Mg4NiCu (I422) by GGA-PBEsol (remark: without LO-TO splitting) -> top zone-centre optical mode 282 cm^-1
Zn4S3Se (P-4m2) by Stillinger-Weber (force field) (remark: without LO-TO splitting) -> top zone-centre optical mode 462 cm^-1
ordered Cd$_{0.5}$Hg$_{0.5}$Se (I$\bar{4}$2d) by r²SCAN (remark: without LO-TO splitting) -> top zone-centre optical mode 186 cm^-1
LiFe2IO6 (R3) by HSE (remark: without LO-TO splitting) -> top zone-centre optical mode 715 cm^-1
Rh$_{3}$Cd (P6$_{3}$/mmc) by HSE (remark: without LO-TO splitting) -> top zone-centre optical mode 228 cm^-1
CaLa$_{2}$Ru (R$\bar{3}$m) by GGA-PBEsol (remark: without LO-TO splitting) -> top zone-centre optical mode 137 cm^-1
tetragonal KN3 (I4/mcm), -3% uniaxial strain along [100] by r²SCAN (remark: without LO-TO splitting) -> top zone-centre optical mode 2113 cm^-1; vs measured: unstrained KN3 (I4/mcm): highest zone-centre phonon 2002 cm⁻¹ (infrared)
HgBiP (P3m1) by GGA-PBEsol (remark: without LO-TO splitting) -> top zone-centre optical mode 215 cm^-1
CuAsS (P$\bar{3}$m1), -2.4% biaxial strain in the (10-10) plane by HSE (remark: without LO-TO splitting) -> top zone-centre optical mode 466 cm^-1
chalcopyrite AgTlSe$_{2}$ (I$\bar{4}$2d), -2.25% biaxial strain in the (100) plane by r²SCAN (remark: without LO-TO splitting) -> top zone-centre optical mode 177 cm^-1
L21 TiCu$_{2}$Al, +1.5% uniaxial strain along [110] by PET-OMat-S (machine-learned potential) (remark: without LO-TO splitting) -> top zone-centre optical mode 288 cm^-1
LaPdGaSi (R3m) by PET-OMAD-S (machine-learned potential) (remark: without LO-TO splitting) -> top zone-centre optical mode 293 cm^-1
Mn$_{2}$B$_{2}$Si (Cmmm), -2.4% biaxial strain in the (001) plane by HSE (remark: without LO-TO splitting) -> top zone-centre optical mode 1032 cm^-1
Al$_{4}$N$_{3}$Sb (Pm) by HSE (remark: without LO-TO splitting) -> top zone-centre optical mode 819 cm^-1
MgSnN2 (P3m1) by r²SCAN (remark: without LO-TO splitting) -> top zone-centre optical mode 674 cm^-1
VNbMo$_{6}$ (Amm2) by PET-OMAD-S (machine-learned potential) (remark: without LO-TO splitting) -> top zone-centre optical mode 269 cm^-1
BaIrSiO6 (P312) by GGA-PBEsol (remark: doubtful; without LO-TO splitting) -> top zone-centre optical mode 735 cm^-1
InSe (C2/m), -0.75% biaxial strain in the (100) plane by rVV10 (remark: doubtful: it relaxed to a cell whose proportions differ from the given one's by over 8%; without LO-TO splitting) -> top zone-centre optical mode 201 cm^-1; vs measured: unstrained InSe (gamma (layered), R3m): highest zone-centre phonon 227 cm⁻¹ (Raman)
Ba$_{2}$H$_{3}$Br (P$\bar{3}$m1), +4.5% shear strain between [11-20] and [1-100] by GGA-PBEsol (remark: without LO-TO splitting) -> top zone-centre optical mode 913 cm^-1
SrPtSn$_{2}$Si (I4mm) by HSE12s (remark: without LO-TO splitting) -> top zone-centre optical mode 356 cm^-1
In$_{2}$Al$_{2}$N$_{3}$As (Pmm2) by HSE (remark: without LO-TO splitting) -> top zone-centre optical mode 620 cm^-1
AlGa$_{3}$N$_{3}$As (Cm) by GGA-PBEsol (remark: without LO-TO splitting) -> top zone-centre optical mode 617 cm^-1
CsZn4BiAs2 (P4/mmm), at 0.5 GPa by GGA-PBEsol (remark: without LO-TO splitting) -> top zone-centre optical mode 210 cm^-1
InGaPAs (P222$_{1}$) by r²SCAN (remark: without LO-TO splitting) -> top zone-centre optical mode 327 cm^-1
LuScTi4Co6 (I4/mmm) by r²SCAN (remark: without LO-TO splitting) -> top zone-centre optical mode 321 cm^-1
ScAl$_{5}$N$_{6}$ (P3m1) by r²SCAN (remark: without LO-TO splitting) -> top zone-centre optical mode 861 cm^-1
H$_{3}$S$_{2}$ (P1), at 1.5 GPa by HSE06+D3 (remark: without LO-TO splitting) -> top zone-centre optical mode 2721 cm^-1
NaAg4I5 (I4/mmm) by r²SCAN (remark: without LO-TO splitting) -> top zone-centre optical mode 161 cm^-1
cubic CaSiO3 perovskite (Pm-3m) by rigid-ion Morse (force field) (remark: without LO-TO splitting) -> top zone-centre optical mode 829 cm^-1
In3AlO6 (R3) by r²SCAN (remark: without LO-TO splitting) -> top zone-centre optical mode 650 cm^-1
Al$_{7}$NP$_{6}$ (I$\bar{4}$m2), on the lattice of Ga7NP6 by PET-OMAD-S (machine-learned potential) (remark: without LO-TO splitting) -> top zone-centre optical mode 524 cm^-1
Sr2RhAg (P4/mmm) by GGA-PBEsol (remark: without LO-TO splitting) -> top zone-centre optical mode 151 cm^-1